- FeMg2H6 (space group Fm-3m): hybrid DFT (HSE06) computed lowest direct bandgap 4.26 eV
- LiAs (space group P2_1/c): hybrid DFT (HSE06) computed lowest direct bandgap 1.24 eV, computed band-gap energy (incl. SOC) 0.98 eV
- Ag2SeO4 (space group Fddd): hybrid DFT (HSE06) computed lowest direct bandgap 2.07 eV, computed band-gap energy (incl. SOC) 2.05 eV
- La4Si2O7Se3 (space group I4_1/amd): hybrid DFT (HSE06) computed lowest direct bandgap 3.39 eV, calculated density 5.75 g cm⁻³, signed distance to the hull of all other phases (positive above) 0 meV/atom; vs lab value: density = 5.753 g/cm³ (tetragonal, calculated from X-ray cell)
- YN3O9 (space group P2_1/c): hybrid DFT (HSE06) computed lowest direct bandgap 5.37 eV
- SrV2O5 (space group Pmmn): r²SCAN+U+rVV10 computed lowest direct bandgap 1.70 eV
- CdO (space group Fm-3m): DFT (r2SCAN) computed lowest direct bandgap 1.46 eV; vs lab value: smallest direct gap = 2.29 eV (polycrystal, optical, degenerate n-type, annealed at 1000 C, Burstein shifted, photocurrent spectroscopy)
- SeOF9P (space group Pnma): HSE06+D3 computed lowest direct bandgap 4.37 eV, calculated density 3.09 g cm⁻³, signed distance to the hull of all other phases (positive above) 150 meV/atom
- Cd2SrAs2 (space group P-3m1): hybrid DFT (HSE06) computed lowest direct bandgap 0.87 eV
- IrRbF6 (space group R-3m): hybrid DFT (HSE06) computed lowest direct bandgap 2.02 eV
- CaSeO4 (space group I4_1/a): hybrid DFT (HSE06) computed lowest direct bandgap 5.83 eV
- ZnCd2Se3 (space group Imm2): hybrid DFT (HSE06) computed lowest direct bandgap 1.71 eV, computed band-gap energy (incl. SOC) 1.59 eV; vs lab value: ZnCd2Se3 (alloy, P63mc): band gap = 1.99 eV (295 K, photoluminescence)